MACE-MPA-0 (machine-learned potential) predicts that NiZrO3 [R-3] has a volume of 11.8 Å³ per atom.
DFT (PBEsol) gives tetragonal barium bismuth carbide (Ba3Bi2C7) [I4/mmm] a volume of 18.9 Å³ per atom.
PET-OMat-S (machine-learned potential) predicts that monoclinic Ta-W compound Ta3W2 [C2/m] has a volume of 17.3 Å³ per atom.
r²SCAN+SOC gives tetragonal aluminum tantalum carbide (Al4TaC5) [I4/m] a volume of 10.0 Å³ per atom.
r²SCAN+rVV10 gives corundum-type V2O3 [R-3c] a volume of 10.0 Å³ per atom. In the lab, it shows a volume of 9.86 Å³/atom (diffraction).
GAM predicts that trigonal Al6N2P3As [P3m1] (under 4 GPa pressure) has a volume of 16.7 Å³ per atom.
HSE06 hybrid DFT predicts that BaSn2Te3 [P-3m1] (P3m1 order with 33% unlike pairs) has a volume of 35.9 Å³ per atom.
r²SCAN+D3(BJ) predicts that C6H5AsO3 [P21/m] (at 1 GPa) has a volume of 10.1 Å³ per atom.
DFT (PBEsol) predicts that orthorhombic hafnium niobium iron germanide (Hf2NbFe4Ge4) [Immm] (treated as non-magnetic) has a volume of 14.2 Å³ per atom.
MACE-MPA-0+D3(BJ) (machine-learned potential) gives orthorhombic selenium(IV) oxide [Pmc2_1] (-1.5% biaxial strain parallel to (100)) a volume of 14.4 Å³ per atom. Measurements on unstrained SeO2 (P42/mbc) find a volume of 14.58 Å³/atom (139 K, diffraction).
r²SCAN+D3(BJ) gives orthorhombic Zr4N4BrClI2 [Aem2] a volume of 23.1 Å³ per atom.
OFR2 predicts that hexagonal Ta-Au compound TaAu2 [P6/mmm] has a volume of 16.9 Å³ per atom.
rMS-RPBEl predicts that Ti3AuIn2 [P4/mmm] (-3% biaxial strain in the (001) plane) has a volume of 17.8 Å³ per atom.
PET-OMAD-S (machine-learned potential) predicts that orthorhombic strontium copper zinc arsenide (SrCuZnAs2) [F222] (I-4m2-type ordering) has a volume of 19.7 Å³ per atom.
PET-OMat-S (machine-learned potential) predicts that tetragonal rubidium magnesium zinc arsenide (RbMg2Zn2As3) [P-4m2] has a volume of 24.8 Å³ per atom.
r²SCAN+D3(BJ) predicts that trigonal Ga7AlTe2Se6 [P3m1] (uniaxial strain ε = +2% along [1-100]) has a volume of 26.2 Å³ per atom.
r2SCAN meta-GGA gives rhombohedral Y-Zr-Rh compound Y2Zr2Rh3 [R-3m] (+1% biaxial strain parallel to (0001)) a volume of 21.4 Å³ per atom.
r²SCAN+rVV10 gives α-Bi2SeO5 [Aem2] a volume of 15.7 Å³ per atom. Experimentally, it has a volume of 15.91 Å³/atom (293 K, diffraction).
DFT (PBEsol) gives tetragonal Li4OBr2 [I4/mmm] a volume of 14.6 Å³ per atom.
DFT (PBEsol) gives tetragonal Mg2Zn3S4Se [I-4m2] a volume of 21.1 Å³ per atom.
r2SCAN meta-GGA predicts that orthorhombic sodium tantalum oxide [Cmcm] has a volume of 11.8 Å³ per atom. Experiment gives NaTaO3 (Pnma) a volume of 11.74 Å³/atom (diffraction).
HISS gives rhombohedral Ca4Ni4Si3Ge [R3] (+3% biaxial strain parallel to (0001)) a volume of 19.7 Å³ per atom.
HSE06 hybrid DFT predicts that tetragonal iron indium germanide (Fe6InGe) [P4/mmm] (remark: doubtful: it relaxed to a cell whose proportions differ from the given one's by over 8%) has a volume of 13.9 Å³ per atom.
r2SCAN meta-GGA gives Sc3IrO6 [R-3] a volume of 11.8 Å³ per atom.
HSE06 hybrid DFT gives monoclinic zirconium niobium silicide (Zr2Nb2Si3) [C2/m] a volume of 17.8 Å³ per atom.
DFT (PBEsol) gives trigonal scandium indium aluminum nitride (ScInAlN3) [P3m1] (uniaxial strain ε = +2.4% along [0001]) a volume of 13.5 Å³ per atom.
vdW-DF predicts that hexagonal vanadium monocarbide [P6_3/mmc] (input structure: wurtzite (B4)) has a volume of 11.0 Å³ per atom. In the lab, VC (Fm-3m) shows a volume of 9.14 Å³/atom (diffraction).
r2SCAN meta-GGA predicts that rhombohedral hafnium gallium nitride (Hf2GaN) [R-3m] (uniaxial strain ε = -1% along [11-20]) has a volume of 15.2 Å³ per atom.
Stillinger-Weber (force field) predicts that trigonal Hg3Zn5S5Se3 [P3m1] (-1% biaxial strain parallel to (0001)) has a volume of 22.5 Å³ per atom.
r2SCAN meta-GGA predicts that orthorhombic nickel vanadium germanide (Ni4V2Ge5) [Ibam] has a volume of 13.6 Å³ per atom.
SevenNet-0 (machine-learned potential) gives orthorhombic Cr3BP [Cmcm] (remark: doubtful: it relaxed to a cell whose proportions differ from the given one's by over 8%) a volume of 10.3 Å³ per atom.
HSE06 hybrid DFT gives triclinic CuFeBr2I2 [P1] (+1% biaxial strain parallel to (010)) a volume of 37.5 Å³ per atom.